First-principles data

At the vdW-DF-C09 level, TaTiSe4 (C2/m) shows a N(E) within ~0.2 eV of EF of 0.473 states/eV per atom. At the DFT (PBEsol) level, chalcopyrite CuBSe2 (I-42d) (P = 6 GPa) shows an atomic volume of 16 Å³/atom. At the DFT (PBEsol) level, WMoBa2O8 (I-4) shows an atomic volume of 16 Å³/atom. According to r2SCAN meta-GGA, LiBSe2 (I-42d) has an atomic volume of 18 Å³/atom. According to DFT (PBEsol), SnPb3SeSTe2 (Pm) (Pm atomic arrangement with 20% mixed pairs) has an E_rel (reference: Pm ordering, 40% unlike pairs) of -1.723 meV atom⁻¹. At the SevenNet-l3i5 (machine-learned potential) level, InNi4Ce2Si3 (P-4m2) shows an atomic volume of 16 Å³/atom. At the DFT (PBEsol) level, Si5C3 (P-4m2) shows a ΔHf of 0.8 eV per atom. At the LDA (VWN) level, Ni5Fe2Cr (I4/mmm) ((001)-plane biaxial strain: -3%) (remark: doubtful) shows a theoretical band gap of 0.0 eV. According to SevenNet-0+D3(BJ) (machine-learned potential), KZnCoH6 (P312) (remark: doubtful) has an elastic constant C44 of 13.44 GPa, a ν (Hill average) of 0.292, a polycrystalline longitudinal elastic wave velocity vl of 4.613 km s⁻¹, a transverse sound velocity vt of the polycrystalline aggregate of 2.502 km s⁻¹ and a θD^el of 387.9 K. At the r²SCAN+D4 level, C16H8F6O6S2 (P-1) (P = 3 GPa) shows an atomic volume of 10 Å³/atom. Measurements on C16H8F6O6S2 (P-1) at ambient pressure find a volume of 11.34 Å³/atom (100 K, diffraction). At the MGGAC level, PtAgCuAl (Pmmm) (+0.75% shear strain between [010] and [100]) shows a N(E) within ~0.2 eV of EF of 0.350 states/eV per atom and a mean Fermi speed of 7.582 10⁵ m/s. At the r2SCAN meta-GGA level, Al3CrCd2O8 (R-3m) shows a theoretical band gap of 2.5 eV.